First-principles data

Task: estimate the DFT (r2SCAN) result for Ce3NpO8 (R-3m) (remark: the magnetic order is undecided).
Answer: magnetic moment 0.25 μB per atom

Task: estimate the the study of doping limits (r²SCAN, against HSE06's band edges) result for SrGe7P10 (P1).
Answer: n-type Fermi-level pinning position below the conduction band edge 0.02 eV

Task: estimate the r²SCAN+U result for alpha-NaFeO2.
Answer: volume 10.6 Å³ per atom
Experimentally, NaFeO2 (Pna21) has a volume of 13.60 Å³/atom (diffraction).

Q: What does DFT (r2SCAN) give for Li3YPt2 (P-3m1)?
A: The magnetic moment is 0.00 μB per atom.

Task: estimate the r²SCAN+U result for perovskite NdCrO3 (remark: 4f moments left out).
Answer: largest atomic magnetic moment 2.38 μ_B, net magnetization 0.00 T and magnetic energy difference ΔE = E_other − EFM (lowest-energy other order) -46 meV per magnetic atom
As measured, NdCrO3 (Pnma) has an ordered moment of 2.55 μB (for Cr, 4.2 K).

Task: estimate the OFR2 result for Hf2TiN3 (I4/mmm).
Answer: ρ 11.30 g/cm³ and D(EF) 0.35 per eV per atom

Task: estimate the DFT (r2SCAN) result for PbGa4O7 (C2/c).
Answer: magnetic moment 0.00 μB per atom

Q: What does DFT (r2SCAN) give for Ti4MnRu3 (P4/mmm)?
A: The ρ is 7.93 g/cm³, the decomposition energy (negative if stable) is 4 meV atom⁻¹, the cohesive energy per atom is 5.76 eV/atom and the D(EF) is 0.32 per eV per atom.

Task: estimate the DFT (r2SCAN) result for Ta5B6 (Cmmm).
Answer: ρ 13.77 g/cm³, decomposition energy (negative if stable) -1 meV atom⁻¹, cohesive energy per atom 7.80 eV/atom and D(EF) 0.23 per eV per atom

Q: What does DFT (r2SCAN) give for Hf3MnFe8 (R3m)?
A: The ρ is 10.24 g/cm³, the decomposition energy (negative if stable) is -14 meV atom⁻¹, the cohesive energy per atom is 5.18 eV/atom and the D(EF) is 0.37 per eV per atom.

Q: What does the study of doping limits (r²SCAN+rVV10, against HSE06's band edges) give for antifluorite K2Se (Fm-3m)?
A: The n-type Fermi-level pinning position below the conduction band edge is -0.80 eV and the p-type doping limit above the VBM is 0.67 eV.

Q: What does hybrid DFT (HSE06) give for ilmenite-type LiTaO3 (R-3)?
A: The volume is 11.3 Å³ per atom.
In the lab, LiTaO3 (R3c) shows a volume of 10.57 Å³/atom (293 K, diffraction).

Task: estimate the DFT (r2SCAN) result for GdNiSi2 (Cmcm).
Answer: bulk elastic modulus 128 GPa

Task: estimate the r²SCAN+rVV10 result for Pd4Cu3Sb(312) surface (P4/mmm).
Answer: surface energy γ 1.69 J/m^2

Task: estimate the hybrid DFT (HSE06) result for YSc3O6 (P2_1/m).
Answer: HSE06 minimum same-k energy spacing from the lowest conduction band to the next near the conduction band minimum (up to 5 eV) 0.90 eV

Task: estimate the DFT (r2SCAN) result for CaMg26Se27(100) surface (Fm-3m).
Answer: surface energy γ 0.39 J/m^2

Task: estimate the r²SCAN+rVV10 result for delta′-SrSiO3 (P21/c).
Answer: G 47 GPa and elastic modulus 120 GPa

Task: estimate the r²SCAN+rVV10 result for RbCu2In9 (P6/mmm).
Answer: ρ 6.87 g/cm³, decomposition energy (negative if stable) 56 meV atom⁻¹, cohesive energy per atom 2.83 eV/atom and D(EF) 0.43 per eV per atom

Task: estimate the DFT (r2SCAN) result for Heusler Co2MnSb(210) surface.
Answer: surface energy γ 1.82 J/m^2

Task: estimate the DFT (r2SCAN) result for Mn3Ga4(11-2) surface (C2/m) (remark: on (11−2), O next to Mn, H to Ga and Mn).
Answer: DFT-r2SCAN reaction barrier for H2O dissociation from the adsorbed molecular precursor 1.05 eV, kinetic barrier to dissociative adsorption of H2O gas with the r2SCAN meta-GGA 0.41 eV and transition-state (TS) energy for H2O splitting at the r2SCAN level 0.407 eV

Task: estimate the r²SCAN+rVV10 result for K6PtSb2(10-11) surface (R-3m).
Answer: surface energy γ 0.30 J/m^2

Q: What does r²SCAN+rVV10 give for the (0001) surface of BaPb2As2 (R-3m)?
A: The E_vac − E_VBM is 3.67 eV.

Q: What does hybrid DFT (HSE06) give for Cd2Ti3O8 (C2/m)?
A: The calculated lowest direct bandgap is 4.31 eV, the bandgap calculated with spin–orbit coupling (SOC) is 4.18 eV, the ρ is 5.29 g/cm³ and the decomposition energy (negative if stable) is 4 meV atom⁻¹.

Task: estimate the r²SCANh result for Ag8Zn15Ga8SnS32 (I-4).
Answer: volume 20.9 Å³ per atom

Task: estimate the DFT (r2SCAN) result for FeCo3Ge (Cmcm).
Answer: ΔE for the lowest-energy site swap of two unlike atoms 0.46 eV

Q: What does r²SCAN+U give for YTi2O5 (Pmn2_1)?
A: The bulk elastic modulus is 103 GPa.

Task: estimate the HSE06+D3 result for HfSe2Cl2 (C2/m).
Answer: formation energy per atom -1.48 eV/atom

Q: What does DFT-PBEsol give for the (0001) surface of YScO2 (R-3m)?
A: The surface energy γ is 1.18 J/m^2.

Q: What does DFT (r2SCAN) give for Ti4WIr3 (P4/mmm)?
A: The volume is 15.1 Å³ per atom.

Task: estimate the DFT (r2SCAN) result for Co6Ga19 (C2/m) (remark: another defect is cheaper).
Answer: ΔE for the lowest-energy site swap of two unlike atoms 0.86 eV

Task: estimate the hybrid DFT (HSE06) result for YCrTeO6 (P-31c).
Answer: calculated lowest direct bandgap 4.64 eV

Task: estimate the r²SCAN+rVV10 result for ScTa2O6(11-1) surface (P2_1/c).
Answer: surface energy γ 1.01 J/m^2